DFT results

* ZrSiS (space group P4/nmm, No. 129), -3% (110) biaxial strain, out-of-plane dimension fixed: DFT-r2SCAN (remark: without LO-TO splitting) highest phonon wavenumber at q = 0 (without LO–TO splitting) 416 cm⁻¹ [experiment: unstrained ZrSiS (tetragonal PbFCl-type, P4/nmm): highest zone-centre phonon 347 cm⁻¹ (single crystal, 300 K, Raman spectroscopy)]
* Au5Sn4Bi (space group P3m1): PET-OMAD-S (machine-learned potential) (remark: without LO-TO splitting) highest phonon wavenumber at q = 0 (without LO–TO splitting) 148 cm⁻¹
* Ba4Bi2Se (space group I4/mmm): vdW-DF-cx (remark: without LO-TO splitting) highest phonon wavenumber at q = 0 (without LO–TO splitting) 222 cm⁻¹
* K6H2ClF3 (space group Cm, No. 8): DFT-PBEsol (remark: without LO-TO splitting) highest phonon wavenumber at q = 0 (without LO–TO splitting) 712 cm⁻¹
* Ru4Cu (space group I4/m): MACE-MPA-0 (machine-learned potential) (remark: without LO-TO splitting) highest phonon wavenumber at q = 0 (without LO–TO splitting) 197 cm⁻¹
* Na2CaMnP2O8 (space group P-3m1, No. 164): SevenNet-l3i5 (machine-learned potential) (remark: without LO-TO splitting) highest phonon wavenumber at q = 0 (without LO–TO splitting) 1108 cm⁻¹
* Ba2SH2 (space group I4/mmm, No. 139): DFT-PBEsol (remark: without LO-TO splitting) highest phonon wavenumber at q = 0 (without LO–TO splitting) 897 cm⁻¹
* Ge7Si6C3 (space group R3m, No. 160): MACE-MPA-0 (machine-learned potential) (remark: without LO-TO splitting) highest phonon wavenumber at q = 0 (without LO–TO splitting) 592 cm⁻¹
* C7H9N (space group C2/c, No. 15): HSE06+D3 (remark: without LO-TO splitting) highest phonon wavenumber at q = 0 (without LO–TO splitting) 3168 cm⁻¹
* SrAu3Sn (space group P4/nmm, No. 129): SevenNet-0 (machine-learned potential) (remark: without LO-TO splitting) highest phonon wavenumber at q = 0 (without LO–TO splitting) 188 cm⁻¹
* C14H14N4O6 (space group P-1, No. 2), uniaxial strain ∥ [100]: +3%, transverse dimensions constant: rVV10 (remark: without LO-TO splitting) highest phonon wavenumber at q = 0 (without LO–TO splitting) 3317 cm⁻¹
* Y5Nb2O12 (space group C2/m, No. 12): MACE-MPA-0 (machine-learned potential) (remark: without LO-TO splitting) highest phonon wavenumber at q = 0 (without LO–TO splitting) 681 cm⁻¹
* Nb2TaMo (space group Fm-3m, No. 225): DFT-r2SCAN (remark: without LO-TO splitting) highest phonon wavenumber at q = 0 (without LO–TO splitting) 228 cm⁻¹
* Cu2C2N2TeSe (space group P3m1): SevenNet-l3i5 (machine-learned potential) (remark: without LO-TO splitting) highest phonon wavenumber at q = 0 (without LO–TO splitting) 2193 cm⁻¹
* SiO2 (space group P2_1/c, No. 14), (100) in-plane biaxial strain of -0.75%: DFT-r2SCAN (remark: doubtful; without LO-TO splitting) highest phonon wavenumber at q = 0 (without LO–TO splitting) 1270 cm⁻¹ [experiment: unstrained SiO2 (P42/mnm): highest zone-centre phonon 966.2 cm⁻¹ (Raman)]
* Lu2N (space group P6_3mc, No. 186): PET-OMat-S (machine-learned potential) (remark: without LO-TO splitting) highest phonon wavenumber at q = 0 (without LO–TO splitting) 365 cm⁻¹
* MgMnRhPt (space group F-43m, No. 216): DFT-HSE06 (remark: without LO-TO splitting) highest phonon wavenumber at q = 0 (without LO–TO splitting) 302 cm⁻¹
* La2Fe4RhB4 (space group Fmmm, No. 69): MACE-MPA-0 (machine-learned potential) (remark: without LO-TO splitting) highest phonon wavenumber at q = 0 (without LO–TO splitting) 592 cm⁻¹
* NbCo3 (space group R-3m): MACE-MPA-0 (machine-learned potential) (remark: without LO-TO splitting) highest phonon wavenumber at q = 0 (without LO–TO splitting) 263 cm⁻¹
* CoPtAg2Al4 (space group P4mm, No. 99): SevenNet-0 (machine-learned potential) (remark: without LO-TO splitting) highest phonon wavenumber at q = 0 (without LO–TO splitting) 358 cm⁻¹
* Mn2GeCl6 (space group P-31m, No. 162): DFT (LDA) (remark: without LO-TO splitting) highest phonon wavenumber at q = 0 (without LO–TO splitting) 247 cm⁻¹
* Sc3Cu2Hg (space group P4/mmm): DFT-HSE06 (remark: without LO-TO splitting) highest phonon wavenumber at q = 0 (without LO–TO splitting) 230 cm⁻¹
* MgSn3 (space group Pm-3m, No. 221), constrained to the LaSn3 lattice: DFT-PBEsol (remark: without LO-TO splitting) highest phonon wavenumber at q = 0 (without LO–TO splitting) 128 cm⁻¹
* ScHfPt4Si2 (space group Amm2, No. 38): DFT-PBEsol (remark: without LO-TO splitting) highest phonon wavenumber at q = 0 (without LO–TO splitting) 392 cm⁻¹
* MoCrIr6 (space group P4/mmm, No. 123): MACE-MPA-0 (machine-learned potential) (remark: without LO-TO splitting) highest phonon wavenumber at q = 0 (without LO–TO splitting) 201 cm⁻¹
* Dy2RePt3Si4 (space group P-4m2, No. 115): MACE-MPA-0 (machine-learned potential) (remark: without LO-TO splitting) highest phonon wavenumber at q = 0 (without LO–TO splitting) 390 cm⁻¹
* COTe (space group R3m, No. 160): r2SCAN+D3(BJ) (remark: without LO-TO splitting) highest phonon wavenumber at q = 0 (without LO–TO splitting) 1976 cm⁻¹
* hexagonal La2O2S, (0001) in-plane biaxial strain of +1.5%: DFT-PBEsol (remark: without LO-TO splitting) highest phonon wavenumber at q = 0 (without LO–TO splitting) 412 cm⁻¹
* Nb2Sn (space group I4/mmm, No. 139): PET-MAD-S 1.6 (machine-learned potential) (remark: without LO-TO splitting) highest phonon wavenumber at q = 0 (without LO–TO splitting) 192 cm⁻¹
* C14H20AgF12N2O2 (space group P2/c, No. 13): SevenNet-l3i5+D3(BJ) (machine-learned potential) (remark: without LO-TO splitting) highest phonon wavenumber at q = 0 (without LO–TO splitting) 3414 cm⁻¹
* C8H12 (space group C2/c): rVV10 (remark: without LO-TO splitting) highest phonon wavenumber at q = 0 (without LO–TO splitting) 3122 cm⁻¹
* Ti3CoIr2Si3 (space group P3m1, No. 156): MACE-MPA-0 (machine-learned potential) (remark: without LO-TO splitting) highest phonon wavenumber at q = 0 (without LO–TO splitting) 289 cm⁻¹